| crystal | symmetry | lab value | functional | remark | formation energy per atom [eV/atom] |
|---|---|---|---|---|---|
| TiBa2O4 | P2_1/c, No. 14 | formation enthalpy = -2243 kJ/mol | SevenNet-l3i5 (machine-learned potential) | - | -3.02 |
| NiTaHf2 | P4/mmm, No. 123 | - | PBEsol | - | -0.17 |
| Cu5Co6Ru3 | P3m1, No. 156 | - | PBEsol | doubtful | 0.15 |
| In3GaAs2Sb2 | C2/m | - | r²SCAN | doubtful: it includes the strain energy of another functional's geometry | -0.05 |